DFT results

When cubic O3PbTi in Pm-3m, no. 221 (initial space group: Pm-3m) is calculated with DFT-LDA, the mean atomic volume is 11.7 Å³/atom. Measurements on O3PbTi (P4mm) find a volume of 12.63 Å³/atom (diffraction).
We ran r2SCAN meta-GGA on F4InK in I-4m2, no. 119 and found that its ε_∞ (isotropic average) is 2.029.
When H4NF in P63mc (-1% biaxial strain in the (0001) plane) is calculated with DFT (PBEsol), the m_e* is 0.54 m_0.
We ran DFT (PBEsol) on Al12Hf3Sc in P4mm, no. 99 (-3% strain applied along the [001] axis) and found that its theoretical band gap is 0.00 eV.
We ran DFT-LDA on MoReSe4 in P-6m2, no. 187 and found that its N(E_F) is 0.855 states/eV per atom and its largest local spin magnetic moment μ_spin is 0.000 μB.
We ran DFT (PBEsol) on F5Ge2O in C2/m, no. 12 (remark: doubtful) and found that its hole eff. mass (directional harmonic avg.) is 2.169 m_0.
We ran r2SCAN meta-GGA on an atomically thin sheet of AlCl3 (biaxial in-plane strain ε = -1%) and found that its electron affinity (EA) is 1.88 eV.
When O9STe2 in Cmmm, no. 65 (in the unit cell of W2SO9) is calculated with DFT (PBE), the mean nearest-neighbour (NN) spacing is 1.792 angstrom and the average distance from the Te site to its 6 nearest neighbors is 1.936 angstrom.